Simulation summary

SiO<sub>2</sub> [No. 5], -1% (001) biaxial strain by PBE -> atomic volume 17.3 A^3/atom; vs observed: unstrained SiO2 (P3221): volume 12.56 Å³/atom (298 K, diffraction)
GeAs2S2Te2 [I-4m2] by SevenNet-0 (machine-learned potential) -> atomic volume 24.7 A^3/atom
hcp Rh [P63/mmc], +0.5% uniaxial strain along [0001] by PET-OMAD-S (machine-learned potential) -> atomic volume 13.5 A^3/atom; vs observed: unstrained Rh (Fm-3m): volume 13.75 Å³/atom (diffraction)
In6AlN2As5 [Cm] by PBEsol -> atomic volume 23.1 A^3/atom
TaMo<sub>2</sub>N<sub>3</sub> [No. 187], ε_[0001] = +2%, uniaxial by PET-OMat-S (machine-learned potential) -> atomic volume 10.4 A^3/atom
LiNbNCl [No. 187], +0.8% (0001) biaxial strain by PBE+D3(BJ) -> atomic volume 12.9 A^3/atom
TiO<sub>2</sub> [No. 137] by RPBE -> atomic volume 10.8 A^3/atom; vs observed: TiO2 (P42/mnm): volume 10.41 Å³/atom (diffraction)
gamma-CuI, P = 8 GPa by PBE -> atomic volume 24.4 A^3/atom; vs observed: CuI (F-43m) at ambient pressure: volume 27.74 Å³/atom (diffraction)
ordered GaSe<sub>0.5</sub>S<sub>0.5</sub> [No. 187] by PBE+D3(BJ) -> atomic volume 22.9 A^3/atom
ordered Sn<sub>0.1</sub>Si<sub>0.4</sub>Ge<sub>0.5</sub> [No. 8], ε_[001] = -2%, uniaxial by PBEsol -> atomic volume 22.2 A^3/atom
ordered In<sub>0.5</sub>Ga<sub>0.25</sub>Al<sub>0.25</sub>N [No. 156], +0.8% (0001) biaxial strain by PBEsol -> atomic volume 13.3 A^3/atom
Cu2AuAl [Fm-3m], at 7.5 GPa by r²SCAN -> atomic volume 13.1 A^3/atom